[r2SCAN] Pt2CuAl (Pmmn, orthorhombic): formation energy = -0.7 eV per atom
[r2SCAN] Ru2NbO6 (P4_2/mnm, tetragonal): magnetic moment per atom = 0.0 μ_B/atom
[DD-r²SCANH with spin-orbit coupling] SrBeScF7 (P2_1/m, monoclinic): difference between the lowest direct and fundamental band gaps (E_dir − Eg) in DD-r2SCANH = 0.13 eV
[r²SCAN+rVV10] PdIF (Pc): atomic volume = 20 A^3/atom
[r2SCAN] CsRb2InF6 (C2/c): density = 3.97 g/cm^3, ΔE vs. competing phases = 27 meV per atom, cohesive energy of the solid = 3.94 eV per atom
[r²SCAN+rVV10] La4C2I5 (C2/m, monoclinic): computed bandgap = 0.0 eV
[r²SCAN0] Na2BeF4 (I4/mmm): magnetic moment per atom = 0.0 μ_B/atom
[r2SCAN] TlCuCdS2 (I-4m2, tetragonal): formation energy = -0.4 eV per atom
[PBE] vanadium (P6/mmm, hexagonal), no spin: atomic volume = 14 A^3/atom; vs experimental value: V (Im-3m): volume 13.72 Å³/atom (diffraction)
[r2SCAN] cadmium disulfate (P2_1, monoclinic): formation energy = -1.4 eV per atom
[r2SCAN] CsBiTeO6 (P312, trigonal): formation energy = -1.2 eV per atom
[r2SCAN] YZnSn (P-6m2, hexagonal): magnetic moment per atom = 0.0 μ_B/atom